Crystal & Symmetry & System & Theory & Calculated band gap Eg [eV] & observed \\
\hline
rhombohedral yttrium orthoaluminate (YAlO₃) & R3̄c & - & HSE06 & 6.76 & - \\
trigonal ordered Cd₀.₂₅Zn₀.₇₅O (112̄0) & P3m1 & slab thickness = 8.2 Å & LDA & 0.93 & Cd0.25Zn0.75O (alloy, P63mc): band gap = 2.46 eV (film, near-band-edge luminescence) \\
tetragonal Cd₅S₂Se₂Te & I4̄m2 & - & GGA-PBEsol & 0.42 & - \\
Ga2PSb & - & (11-20) film, about 8 Å thick, with As for the outermost Sb & r2SCAN+D3(BJ) & 1.50 & - \\
orthorhombic arsenic trioxide (As₂O₃) & Fdd2 & freestanding sheet, 1L & HSE06@PBE & 5.34 & bulk As2O3 (phase not stated): band gap = 4.0 eV (approximate value) \\
tetragonal tin dioxide (SnO₂) & I4̄2d & (1 1 0) slab, slab thickness = 8.3 Å & HSE06@PBE & 3.12 & bulk SnO2 (rutile, P42/mnm): band gap = 3.5 eV \\
tetragonal tin disulfide (SnS₂) & I4̄2d & (1 1 0) slab, slab thickness = 10.8 Å & PBE0@PBE & 3.28 & bulk SnS2 (berndtite, P-3m1): band gap = 2.1 eV \\
orthorhombic ordered In₀.₇₅Ga₀.₂₅Sb & Amm2 & - & PBE+D3(BJ) & 0.00 & - \\
monoclinic TaW₅ & P2/m & - & LDA & 0.00 & - \\
tetragonal scheelite bismuth vanadate & - & - & r²SCAN & 2.30 & - \\
tetragonal WGeSi & I4mm & - & rev-vdW-DF2 & 0.00 & - \\
orthorhombic In₃Sb₂As & Cmc2₁ & - & GGA-PBE & 0.00 & - \\
trigonal Hf₄TeSe₆S & P3m1 & - & HSE06@PBE & 0.80 & - \\
orthorhombic ordered Hf₀.₇₅Zr₀.₂₅N (1 0 0) & Imm2 & slab thickness = 6.2 Å & GGA-PBE & 0.00 & - \\
trigonal Pb₃Ge₂Si (112̄0) & P3m1 & slab thickness = 9.0 Å & PW91 & 0.00 & - \\
cubic gallium nitride & - & - & optB88-vdW & 1.41 & band gap = 3.23 eV (cubic, 300 K) \\